Calculated properties

WC predicts that BaPbRu2O6 in Imm2 has a magnetic moment per atom of 0.35 μ_B/atom.

DFT (PBEsol) predicts that MnFePtNi in Pmmm (+3% uniaxial strain along [001], other dimensions held) has a magnetic moment per atom of 0.00 μ_B/atom.

DFT (PBEsol) predicts that VGe3 in Pm-3n, #223 has a magnetic moment per atom of 0.38 μ_B/atom.

DFT (r2SCAN) predicts that MnZnFe4O8 in F-43m, #216 has a magnetic moment per atom of 1.07 μ_B/atom. In experiments on Mn0.5Zn0.5Fe2O4 (alloy, spinel, Fd-3m), the saturation moment per atom is 1 μB.

PBE+U predicts that Cr2TlO5 in Pmn2_1, #31 has a magnetic moment per atom of 0.00 μ_B/atom.

LAK gives Sr2TiMnO6 in P4/mmm, #123 (uniaxially strained by +2% along [100]) (remark: not the ground state) a magnetic moment per atom of 0.30 μ_B/atom.

TPSS predicts that MnPtPdNi in Pmmm, #47 (under +5.4% shear between [001] and [100]) has a magnetic moment per atom of 1.19 μ_B/atom.

DFT (PBE) predicts that Co in Im-3m, #229 has a magnetic moment per atom of 1.77 μ_B/atom. Experiment gives it a saturation moment per atom of 1.41 μB (bcc).

DFT (PBEsol) gives Cr3CoAs4 in P2/m, #10 a magnetic moment per atom of 0.85 μ_B/atom.

DFT (LDA) predicts that Fe2CoNi in P2/m, #10 has a magnetic moment per atom of 1.39 μ_B/atom.

DFT (PBE) predicts that Ni6AlGe in P4/mmm, #123 (under +3.6% shear between [001] and [110]) has a magnetic moment per atom of 0.11 μ_B/atom.

DFT (PBE) predicts that BaFeGe in Pnma, #62 has a magnetic moment per atom of 0.00 μ_B/atom.

r2SCAN+rVV10 gives rhombohedral CrCl3 in R-3, #148 a magnetic moment per atom of 0.75 μ_B/atom. In the lab, CrCl3 (R-3) shows a saturation moment per atom of 0.72 μB (in a saturating field, magnetometry).

DFT (PBEsol) gives Fe13Mn3 in P4/mmm, #123 a magnetic moment per atom of 1.88 μ_B/atom.

WC gives PrY in R-3m, #166 (remark: not the ground state) a magnetic moment per atom of 1.32 μ_B/atom.

DFT (PBE) gives Fe3Se4 in C2/m, #12 ((010)-plane biaxial strain: +1.6%) a magnetic moment per atom of 0.59 μ_B/atom. When unstrained Fe3Se4 (C2/m) is measured, the saturation moment per atom is 0.1671 μB (powder, experimental value quoted from Tewari 2020).

AM05 predicts that ZrW2VSi4 in Pm, #6 has a magnetic moment per atom of 0.05 μ_B/atom.

DFT (r2SCAN) predicts that RbVRe2O8 in P-3m1 has a magnetic moment per atom of 0.32 μ_B/atom.

DFT (PBE) predicts that TiV2NbO8 in Pmmm, #47 (+1.6% strain along [100], no Poisson relaxation) has a magnetic moment per atom of 0.24 μ_B/atom.

RPBE gives V3ReS8 in P-6m2, #187 (pressurized to 1.5 GPa) a magnetic moment per atom of 0.20 μ_B/atom.

DFT (LDA) predicts that MnCoNi in P3m1, #156 ((0001)-plane biaxial strain: +1.5%) (remark: doubtful) has a magnetic moment per atom of 0.00 μ_B/atom.

PBE+U gives Li4Ti5Fe3O16 in Cm, #8 a magnetic moment per atom of 0.14 μ_B/atom.

DFT (PBEsol) gives Fe2PtPd3Ni2 in Amm2, #38 (uniaxially strained by +1.2% along [010]) a magnetic moment per atom of 1.14 μ_B/atom.

r2SCAN+D3(BJ) predicts that VPtS4 in P2/m (at 0.5 GPa) has a magnetic moment per atom of 0.19 μ_B/atom.

DFT (PBEsol) predicts that HfCoNiSi2 in I-4m2, #119 ((100)-plane biaxial strain: +1.5%) has a magnetic moment per atom of 0.08 μ_B/atom.

DFT (PBEsol) predicts that SrMnTiSe4 in Imma, #74 ((001)-plane biaxial strain: -3%) has a magnetic moment per atom of 0.71 μ_B/atom.

hybrid DFT (HSE06) predicts that cubic GdNiSb has a magnetic moment per atom of 2.33 μ_B/atom.

AM05 predicts that MgCr4O8 in F-43m, #216 (AFM, alternating (001) planes) has a magnetic moment per atom of 0.00 μ_B/atom.

DFT (PBEsol) predicts that Pt3Fe in Cmmm, #65 ((001)-plane biaxial strain: +3%) has a magnetic moment per atom of 1.00 μ_B/atom. Experiment gives unstrained Pt3Fe (disordered fcc, Fm-3m) a saturation moment per atom of 1 μB (disordered by cold working, low temperature).

DFT (PBE) gives a sheet of TiVP2S6 (+0.8% biaxial strain in its plane) (remark: doubtful) a magnetic moment per atom of 0.10 μ_B/atom.

DFT (PBEsol) gives an isolated sheet of Ge2MnS4 a magnetic moment per atom of 0.40 μ_B/atom.

r2SCAN+D3(BJ) gives Li2CuF4 in P2_1/c, #14 a magnetic moment per atom of 0.14 μ_B/atom.